Zn3In2S6 [P3m1, no. 156] | DFT-PBEsol | cell parameter a 3.848 angstrom | lattice parameter c 18.100 angstrom; vs lab value: a = 3.87, c = 18.9 Å (X-ray diffraction)
Fe2As [P4/nmm, no. 129] | r2SCAN+rVV10 | cell parameter a 3.810 angstrom | lattice parameter c 5.697 angstrom; vs lab value: a = 3.634, c = 5.985 Å (Cu2Sb type)
alpha-Hf | PBE0 | cell parameter a 3.220 angstrom | lattice parameter c 5.078 angstrom; vs lab value: a = 3.2 Å (hexagonal)
hexagonal CdS | optB86b-vdW | cell parameter a 4.156 angstrom | lattice parameter c 6.769 angstrom; vs lab value: a = 4.15, c = 6.73 Å (greenockite (wurtzite))
YCo3B2 [P6/mmm, no. 191] | B3LYP | cell parameter a 5.112 angstrom | lattice parameter c 2.957 angstrom; vs lab value: a = 5.031, c = 3.036 Å (polycrystal, powder XRD)
Mo2N [I41/amd, no. 141] | HSE06+D3 | cell parameter a 4.180 angstrom | lattice parameter c 7.807 angstrom; vs lab value: a = 4.21, c = 8.06 Å (tetragonal)
Zn3As2 [P42/nmc, no. 137] | AM05 | cell parameter a 8.282 angstrom | lattice parameter c 11.643 angstrom; vs lab value: a = 8.34 Å (tP40)
YbAgGe [P-62m, no. 189] | revPBE | cell parameter a 7.249 angstrom | lattice parameter c 4.311 angstrom; vs lab value: a = 7.05, c = 4.14 Å (hexagonal ZrNiAl-type, 300 K, diffraction)